Computed values

At the GGA-PBEsol level, hexagonal BaSi5 (P6/mmm, no. 191) shows a volume of 19.0 Å3/atom.

At the r²SCAN, of the electrons alone level, Cu2BeHfTe4 (P-42m) shows an index of refraction of 2.779 and an optical birefringence of 0.030.

According to r²SCAN+D4, orthorhombic AlOCl (aluminum oxychloride) (Pmmn, no. 59) has a volume of 14.8 Å3/atom. When it is measured, the volume is 16.71 Å³/atom (diffraction).

At the HSE level, rhombohedral NaTlO (R3m, no. 160) shows a theoretical bandgap of 1.69 eV.

According to r²SCAN+rVV10, orthorhombic In2Te3Se2 (Cmc21, no. 36) has a mass density of 5.63 g/cm^3, an energy relative to competing phases of 13 meV/atom and a cohesive energy of 3.01 eV atom⁻¹.

At the r²SCAN level, monoclinic Rb2Li2HfSe4 (C2/m, no. 12) shows a net spin moment of 0.00 μB/atom.

At the r²SCAN level, antiperovskite Y3SnC shows a solar absorption efficiency of a flat surface of 56 %, a −ε1/ε2 at 450 nm of 0.00, a R at 450 nm of 37 % and an absolute reflectance anisotropy between polarizations at 450 nm of 0 points.

According to HSE, rhombohedral KNbO3 (potassium niobate) (R-3, no. 148) has a ΔHf of -2.45 eV atom⁻¹. In experiments on KNbO3 (orthorhombic perovskite, Amm2), the formation enthalpy is -1336 kJ/mol (powder, 298 K, oxide melt solution calorimetry with thermochemical cycle).